DFT results

Calculations on Sr₂MnSnO₆ (space group I4/m) with r2SCAN (remark: without LO-TO splitting) yield a top zone-centre optical mode of 785 cm-1.

Calculations on HfNb (space group Fd3̄m) with PBEsol (remark: without LO-TO splitting) yield a top zone-centre optical mode of 166 cm-1.

Calculations on CaPdBi (space group F4̄3m) with PBEsol (remark: without LO-TO splitting) yield a top zone-centre optical mode of 188 cm-1.

With PBEsol, we obtain for RuPdP (space group F4̄3m) (remark: without LO-TO splitting) a top zone-centre optical mode of 332 cm-1.

With r2SCAN, we obtain for V₂NbFe (space group P4/mmm) (remark: doubtful; without LO-TO splitting) a top zone-centre optical mode of 274 cm-1.

Calculations on FrOsF6 (space group R-3m) with HSE06 (remark: without LO-TO splitting) yield a top zone-centre optical mode of 692 cm-1.

Calculations on AgHSe (space group Aem2) (biaxially strained by +2% in the (100) plane) with r²SCAN+D3(BJ) (remark: without LO-TO splitting) yield a top zone-centre optical mode of 2350 cm-1.

Calculations on MgLaNi₂Bi₂ (space group P3̄m1) with PBEsol (remark: without LO-TO splitting) yield a top zone-centre optical mode of 229 cm-1.

With r2SCAN, we obtain for BeHg4Se5 (space group I-4) (remark: without LO-TO splitting) a top zone-centre optical mode of 436 cm-1.

With optB88-vdW, we obtain for B19 TiPd ([001]–[100] shear strain: +3.38%) (remark: without LO-TO splitting) a top zone-centre optical mode of 243 cm-1.

With r2SCAN, we obtain for Ga₃AlAs₂Sb₂ (space group Pmm2) (remark: without LO-TO splitting) a top zone-centre optical mode of 355 cm-1.

With PBEsol, we obtain for Pb2Zn2S3Se (space group R3m) (remark: without LO-TO splitting) a top zone-centre optical mode of 308 cm-1.

Calculations on In₂AlP₂As (space group Cm) with r2SCAN (remark: without LO-TO splitting) yield a top zone-centre optical mode of 417 cm-1.

With r2SCAN, we obtain for Pb₃O₄ (lead(II,IV) oxide) (space group Pbam) (+1.5% [010] uniaxial strain) (remark: without LO-TO splitting) a top zone-centre optical mode of 512 cm-1. When unstrained Pb3O4 (minium, P42/mbc) is measured, the highest zone-centre phonon is 548 cm⁻¹ (powder, 295 K, micro-Raman).

Calculations on SrFeF₆ (space group R3̄) with r2SCAN (remark: without LO-TO splitting) yield a top zone-centre optical mode of 575 cm-1.

With HSE06, we obtain for GaAl₃P₃Sb (space group Cm) (at 2 GPa) (remark: without LO-TO splitting) a top zone-centre optical mode of 442 cm-1.